First-principles data

Mn4Nb2O9 (manganese niobium oxide) (space group P-3c1, trigonal) was studied in r2SCAN+rVV10, where its volume equals 11.4 Å³ per atom. In the lab, Mn4Nb2O9 (P-3c1) shows a volume of 10.96 Å³/atom (diffraction).
Within RPBE, tetragonal BiOBr (remark: it relaxed far from the starting structure) is found to have a volume of 27.6 Å³ per atom. In experiments on it, the volume is 20.64 Å³/atom (diffraction).
Ba2SmInTe5 (barium samarium indium telluride) (space group Cmc21, orthorhombic) was studied in RPBE, where its volume equals 39.9 Å³ per atom. Experimentally, Ba2SmInTe5 (Cmc21) has a volume of 35.76 Å³/atom (153 K, diffraction).
YB4 (yttrium boride) (space group P4/mbm, tetragonal) was studied in revTPSS, where its volume equals 10.0 Å³ per atom. Measurements on it find a volume of 10.16 Å³/atom (diffraction).
Within revPBE, BaSrTi2O6 (barium strontium titanium oxide) (space group Fm-3m, cubic) is found to have a volume of 12.8 Å³ per atom.
InSb2S4Cl (space group C2/m, monoclinic) was studied in r2SCANh, where its volume equals 25.2 Å³ per atom. When it is measured, the volume is 24.32 Å³/atom (293 K, diffraction).
Within vdW-DF-cx, CsCl-type PdSc is found to have a volume of 17.5 Å³ per atom. In experiments on PdSc (Pm-3m), the volume is 17.69 Å³/atom (diffraction).
Within B3LYP, LuNi intermetallic (space group Pnma, orthorhombic) is found to have a volume of 19.3 Å³ per atom.
calcium ferrite-type In2SrO4 was studied in optB88-vdW, where its volume equals 13.6 Å³ per atom. As measured, In2SrO4 (Pnma) has a volume of 13.10 Å³/atom (diffraction).
rock-salt CoO (space group Fm-3m) was studied in BLYP, where its volume equals 9.7 Å³ per atom. When it is measured, the volume is 9.71 Å³/atom (diffraction).
Within r2SCAN, at 300 K with vibrations, cubic RbBH4 (space group F-43m, cubic) is found to have a volume of 15.1 Å³ per atom.
Within PBE, cubanite (Fe2CuS3) (space group Pnma, orthorhombic) is found to have a volume of 18.1 Å³ per atom. In the lab, it shows a volume of 18.59 Å³/atom (diffraction).
Within revPBE, KOH (space group P21/c, monoclinic) is found to have a volume of 21.6 Å³ per atom. In the lab, it shows a volume of 14.04 Å³/atom (diffraction).
beta-PbF2 was studied in r2SCAN0, where its volume equals 17.1 Å³ per atom. As measured, it has a volume of 17.38 Å³/atom (diffraction).
Within rVV10, stannite SnCoCu2S4 is found to have a volume of 20.0 Å³ per atom. Measurements on SnCoCu2S4 (I-42m) find a volume of 19.63 Å³/atom (diffraction).
Within PBE0, ZnB12O24H10 (space group P21/c, monoclinic) is found to have a volume of 9.1 Å³ per atom. In experiments on it, the volume is 8.94 Å³/atom (296 K, diffraction).